{"formula": "wolframite-type magnesium tungsten oxide", "sg": "P2/c", "case": "-1% isotropic strain within the (001) plane", "xc": "PET-OMAD-S (machine-learned potential)", "atomic volume [Å3/atom]": 10.8, "expt.": "unstrained MgWO4 (P2/c): volume 10.98 Å³/atom (diffraction)"}